First-principles data

Q: What does r2SCAN give for Zr4SiN5 (space group R-3m) (at 4 GPa)?
A: The volume is 11.1 Å³ per atom.

Q: What does PBEsol give for PdAlCl6 (space group P-1)?
A: The volume is 20.4 Å³ per atom.

Task: estimate the GAM result for Al4NP2As (space group Pm).
Answer: volume 18.3 Å³ per atom

Task: estimate the r2SCAN+rVV10 result for C6H18Br2N2Pd (space group C2/m).
Answer: volume 10.0 Å³ per atom

Q: What does PBEsol give for Mn2RhSe4 (space group C2/m) (spins parallel)?
A: The volume is 17.3 Å³ per atom.

Task: estimate the r2SCAN+rVV10 result for CClF3 (space group Cmc21) (at 4.5 GPa).
Answer: volume 12.3 Å³ per atom

Experimentally, GeF2 (P212121) has a volume of 16.73 Å³/atom (diffraction).
Task: estimate the r2SCAN result for GeF2 (space group P4/nmm).
Answer: volume 12.5 Å³ per atom

Q: What does PBEsol give for FeSbO4 (space group I41md)?
A: The volume is 10.8 Å³ per atom.

Q: What does SevenNet-0 (machine-learned potential) give for Co7Ni (space group Fm-3m)?
A: The volume is 11.0 Å³ per atom.

When BaSnO3 (Pm-3m) at ambient pressure is measured, the volume is 13.87 Å³/atom (diffraction).
Q: What does HSE06 give for BaSnO3 (space group R-3) (at 5 GPa)?
A: The volume is 15.4 Å³ per atom.

Task: estimate the r2SCAN+rVV10 result for SnNS3 (space group R-3).
Answer: volume 20.2 Å³ per atom

Q: What does PBEsol+D3(BJ) give for Sr2Ca2AsBiO (space group I4mm) (+3% biaxial strain in the (110) plane)?
A: The volume is 26.3 Å³ per atom.

When PdSe2 (Pbca) is measured, the volume is 21.20 Å³/atom (diffraction).
Q: What does r2SCAN give for PdSe2 (space group Pnnm)?
A: The volume is 20.8 Å³ per atom.

As measured, BaBiO3 (C2/m) at ambient pressure has a volume of 16.51 Å³/atom (diffraction).
Q: What does PET-OMat-S (machine-learned potential) give for monoclinic BaBiO3 (space group C2/m) (at 12 GPa)?
A: The volume is 15.7 Å³ per atom.

Task: estimate the PBEsol result for Fe2AgGa3 (space group P4/mmm) (spins ferromagnetic).
Answer: volume 13.1 Å³ per atom

Q: What does PBEsol give for NbCu2CoAl2 (space group Pmma) (-2% uniaxial strain along [010])?
A: The volume is 12.9 Å³ per atom.

Task: estimate the HSE06 result for Ir4Cd3Si (space group I4/mmm).
Answer: volume 15.5 Å³ per atom

Q: What does MACE-MPA-0 (machine-learned potential) give for InGaP2 (space group P3m1) (-1.5% biaxial strain in the (0001) plane)?
A: The volume is 23.4 Å³ per atom.

Task: estimate the PET-OMat-S (machine-learned potential) result for ZrNiGe4 (space group P4/mmm).
Answer: volume 18.1 Å³ per atom

Measurements on C12H4N4S3 (Pna21) at ambient pressure find a volume of 12.41 Å³/atom (173 K, diffraction).
Task: estimate the r2SCAN+D3(BJ) result for C12H4N4S3 (space group Pna21) (at 1.5 GPa).
Answer: volume 11.2 Å³ per atom

Task: estimate the SevenNet-0 (machine-learned potential) result for Ti2MnCoSb2 (space group R3m).
Answer: volume 16.9 Å³ per atom

In experiments on Ta3N5 (Cmcm), the volume is 12.73 Å³/atom (diffraction).
Q: What does PET-OMat-S (machine-learned potential) give for orthorhombic Ta3N5?
A: The volume is 13.0 Å³ per atom.

Task: estimate the optPBE-vdW result for Mo2Ga2C (space group P63/mmc) (-1.6% uniaxial strain along [0001]).
Answer: volume 14.8 Å³ per atom

Q: What does LDA give for FeIr4In3 (space group P4/mmm) (-1.2% biaxial strain in the (001) plane)?
A: The volume is 15.2 Å³ per atom.

Q: What does revTPSS give for Sr4PBiS (space group I4mm)?
A: The volume is 35.5 Å³ per atom.

Q: What does r2SCAN give for BaSnCuSe3 (space group P21/m) (+2% biaxial strain in the (010) plane)?
A: The volume is 27.9 Å³ per atom.

Q: What does r2SCAN give for PdCu2Zn2 (space group R-3m)?
A: The volume is 12.9 Å³ per atom.

Q: What does HISS give for Au5NiAs (space group P4/mmm) (remark: doubtful: it relaxed to a cell whose proportions differ from the given one's by over 8%)?
A: The volume is 17.6 Å³ per atom.

Q: What does r2SCAN give for Ta3Ti2W3 (space group Immm) (+1.6% uniaxial strain along [001])?
A: The volume is 16.9 Å³ per atom.

Q: What does PBEsol give for Au4CuBi4 (space group I-42m)?
A: The volume is 23.5 Å³ per atom.

Q: What does PBEsol give for Ba2CdSn2O7 (space group I4/mmm) (at 10 GPa)?
A: The volume is 13.8 Å³ per atom.

Q: What does HSE03 give for PdCu2Li2 (space group R-3m)?
A: The volume is 12.8 Å³ per atom.